Calculated properties

According to PET-OMat-S (machine-learned potential), Cu$_9$In$_2$Sn (P-3m1, No. 164) (remark: without LO-TO splitting) has a highest optical phonon frequency at Γ of 203 cm-1.
At the MACE-MPA-0 (machine-learned potential) level, GePN$_3$ (Amm2, No. 38) (remark: without LO-TO splitting) shows a highest optical phonon frequency at Γ of 1001 cm-1.
According to PET-OMat-S (machine-learned potential), Co3Cu (P-6m2) (remark: without LO-TO splitting) has a highest optical phonon frequency at Γ of 277 cm-1.
According to PET-OMat-S (machine-learned potential), Zr2W3N5 (I4/mmm) (remark: without LO-TO splitting) has a highest optical phonon frequency at Γ of 621 cm-1.
At the GGA-PBEsol level, PZO (P4mm, No. 99) (ε$_{biax}$ = -0.75% in the (001) plane) (remark: without LO-TO splitting) shows a highest optical phonon frequency at Γ of 557 cm-1.
Measurements on Mg (P63/mmc) find a highest zone-centre phonon of 7.23 THz (hcp, 290 K, Γ3+ mode, from force-constant fit to measured phonon data). According to r²SCAN, hcp Mg (P63/mmc) (remark: without LO-TO splitting) has a highest optical phonon frequency at Γ of 272 cm-1.
At the GGA-PBEsol level, Ta$_6$SnGe (Pm-3, No. 200) (remark: without LO-TO splitting) shows a highest optical phonon frequency at Γ of 198 cm-1.
According to MACE-MPA-0 (machine-learned potential), TaNbAl$_6$ (Cmmm, No. 65) ((010) plane strained biaxially by -2.25%, remaining dimensions unchanged) (remark: without LO-TO splitting) has a highest optical phonon frequency at Γ of 423 cm-1.
At the vdW-DF-cx level, hexagonal nickel(II) telluride (remark: without LO-TO splitting) shows a highest optical phonon frequency at Γ of 210 cm-1.
As measured, Te (P3221) has a highest zone-centre phonon of 140 cm⁻¹ (trigonal, 300 K, Raman scattering). According to GGA-PBEsol, trigonal tellurium (remark: without LO-TO splitting) has a highest optical phonon frequency at Γ of 126 cm-1.
At the PET-OMat-S (machine-learned potential) level, WVN2 (C2/c) (remark: without LO-TO splitting) shows a highest optical phonon frequency at Γ of 670 cm-1.
According to PET-OMat-S (machine-learned potential), ReMoO$_6$ (P4/mmm, No. 123) (remark: without LO-TO splitting) has a highest optical phonon frequency at Γ of 901 cm-1.
According to rigid-ion Morse (force field), zinc metasilicate (R3c, No. 161) (remark: without LO-TO splitting) has a highest optical phonon frequency at Γ of 936 cm-1.
At the MACE-MPA-0 (machine-learned potential) level, Hf$_2$Zr$_3$Se$_{10}$ (I4/mmm, No. 139) (remark: without LO-TO splitting) shows a highest optical phonon frequency at Γ of 173 cm-1.
According to GGA-PBE, AuZr$_2$ (I4/mmm, No. 139) (remark: without LO-TO splitting) has a highest optical phonon frequency at Γ of 208 cm-1.
According to GGA-PBEsol, Sc2CS (R3m) (remark: without LO-TO splitting) has a highest optical phonon frequency at Γ of 657 cm-1.